First-principles data

In3N2P in P3m1, +1% uniaxial strain along [11-20] | hybrid DFT (HSE06) | volume: 18.5 Å3/atom
Sn2AuSb in R-3m, #166, +1% biaxial strain in the (0001) plane | DFT (r2SCAN) | εzz (z normal to the (0001) plane): -1.486 %
BN (boron nitride) in F-43m, #216 | DFT (PBEsol) (remark: without LO-TO splitting) | ω_max(Γ): 1046 cm⁻¹; vs measured: highest zone-centre phonon = 1055 cm⁻¹ (zinc blende, UV Raman)
ordered RuTa0.5Nb0.5N2 in P3m1, #156, on the lattice of Ti2TaNbN4 | DFT (PBEsol) | N(E) within ~0.2 eV of EF: 0.572 states/eV per atom